At the PET-MAD-S 1.6 (machine-learned potential) level, La2CdAs4 in P-4m2 shows a volume per atom of 25.3 A^3/atom.
At the PET-OMat-S (machine-learned potential) level, Sc₅GeSe₅ in #12 shows a volume per atom of 22.3 A^3/atom.
According to PBEsol, HfZr₂Pt₃Al₃ in #38 has a volume per atom of 17.3 A^3/atom.
According to MACE-MPA-0 (machine-learned potential), double perovskite Ca₂CrSbO₆ has a volume per atom of 12.0 A^3/atom.
According to mBEEF, Ag₁₂Sn₂BiSb in #139 has a volume per atom of 19.2 A^3/atom.
At the r2SCAN level, Ca₂Ir₂GaGe in #99 shows a volume per atom of 20.6 A^3/atom.
At the r2SCAN level, VMo in #129 shows a volume per atom of 14.3 A^3/atom.
At the MACE-MPA-0 (machine-learned potential) level, MnTe in F-43m shows a volume per atom of 33.1 A^3/atom. When MnTe (P63/mmc) is measured, the volume is 25.25 Å³/atom (diffraction).
According to PET-OMat-S (machine-learned potential), Sr3CaMgIn3 in R3m has a volume per atom of 33.1 A^3/atom.
According to EAM (force field), Pt₇Ag₅ in #10 has a volume per atom of 15.3 A^3/atom.
According to r2SCAN, Mg₈Ga₂SnPb in #139 has a volume per atom of 24.2 A^3/atom.
At the HSE06 level, Y₄BiTe₃ in #65 shows a volume per atom of 29.5 A^3/atom.
According to PET-MAD-S 1.6 (machine-learned potential), ZrNH in #129 has a volume per atom of 11.8 A^3/atom.
At the r2SCAN level, K3RbLi4Te4 in I4mm shows a volume per atom of 30.7 A^3/atom.
According to MS2, CsRbTe₃ in #36 has a volume per atom of 43.5 A^3/atom.
At the PBEsol level, HgZnCdSSe₂ in #1 (remark: doubtful: it relaxed to a cell whose proportions differ from the given one's by over 8%) shows a volume per atom of 25.1 A^3/atom.